Calculated properties

We ran TM on Lu2O3 (lutetium sesquioxide) (P-3m1) (P = 8 GPa) and found that its calculated smallest direct gap is 3.942 eV. Measurements on Lu2O3 (Ia-3) at ambient pressure find a band gap of 5.5 eV (optical edge). When Al2CuCoPt (Cm) is calculated with HSE06, the calculated band gap is 0.00 eV. We ran PET-OMat-S (machine-learned potential) on ordered MgS0.25Te0.75 (P3m1) and found that its lowest optical phonon at the zone centre (negative if imaginary) is 28.73 cm⁻¹. When AlFeCuMo (P4mm) is calculated with SevenNet-0 (machine-learned potential) (remark: doubtful: it relaxed to a cell whose proportions differ from the given one's by over 8%), the lowest optical phonon at the zone centre (negative if imaginary) is 126.0 cm⁻¹. We ran PET-OMat-S (machine-learned potential) on NiSc2As (Amm2) (biaxially strained by -2% in the (001) plane) (remark: without LO-TO splitting) and found that its highest zone-center phonon frequency is 272 cm-1. When VNbSc2O7 (Cm) is calculated with PBEsol (remark: doubtful: the cell and its end members may not have kept one structure), the energy of mixing from Sc2V2O7 and Sc2Nb2O7 in the C2/m structure is -16.14 meV/atom. When ZnLi2GeS2Se2 (C2) is calculated with HSE06, the calculated smallest direct gap is 2.800 eV. When ordered Sc0.75In0.25N (P4/mmm) is calculated with r2SCAN, the volume is 11.8 Å³/atom. We ran PBEsol+DMFT on VHfSi2O7 (C2) (P = 4.5 GPa) and found that its largest lasting moment of a d shell in the paramagnet is 2.938 μB and its largest instantaneous moment of a d shell is 3.002 μB. We ran BEEF-vdW on Sn3Se4Te2 (P-3m1) and found that its density of states within about 0.2 eV of the Fermi level is 0.254 states/eV per atom. When HfRb2Cl2I4 (C2/m) is calculated with B3LYP, the calculated band gap is 3.49 eV. We ran HSE06 on MgCaGe (Pnma) and found that its calculated band gap is 0.31 eV. We ran PET-OMat-S (machine-learned potential) on Zn2Be3S5 (R3m) and found that its lowest optical phonon at the zone centre (negative if imaginary) is 59.23 cm⁻¹. We ran PBEsol on Cu2CaP2 (P-3m1) and found that its volume is 16.8 Å³/atom. We ran PBEsol on LaNa2KI6 (R3) (biaxially strained by +0.5% in the (0001) plane) (remark: without LO-TO splitting) and found that its highest zone-center phonon frequency is 150 cm-1. When MgHgBeSe3 (Imm2) is calculated with HSE06, the calculated band gap is 1.90 eV. When NbS (Cm) is calculated with PBEsol, the volume is 16.1 Å³/atom. Experiment gives NbS (P-6m2) a volume of 15.55 Å³/atom (diffraction). We ran MACE-MPA-0 (machine-learned potential) on CeRbS2 (R-3m) (remark: without LO-TO splitting) and found that its highest zone-center phonon frequency is 230 cm-1. We ran MACE-MPA-0 (machine-learned potential) on Zr2Ru3PdSi3 (Amm2) and found that its shear modulus (Hill average) is 70.55 GPa, its Young's modulus (Hill average) is 188.7 GPa, its Poisson's ratio (Hill average) is 0.337, its longitudinal speed of sound in a polycrystal is 5.945 km/s, its transverse speed of sound in a polycrystal is 2.948 km/s and its elastic Debye temperature is 396.2 K. When CdRbP (P-6m2) is calculated with HLE16, the mean electron effective mass is 0.12 m_e. We ran PET-OMat-S (machine-learned potential) on Co2Cu2Al (I4/mmm) and found that its bulk modulus is 159 GPa. We ran PBEsol on ZnRuTi2 (P4/mmm) (uniaxial [001] strain of +2%) and found that its lowest optical phonon at the zone centre (negative if imaginary) is 153.0 cm⁻¹. We ran r2SCAN on Ni2KSe2 (I4/mmm) (P = 12 GPa) and found that its phonon-limited resistivity at 300 K is 99.0 μΩ cm. Experiment gives Ni2KSe2 (I4/mmm) at ambient pressure a resistivity of 350 μΩ cm (polycrystal, 295 K). We ran r2SCAN on AlSrNaH6 (F-43m) and found that its volume is 11.2 Å³/atom.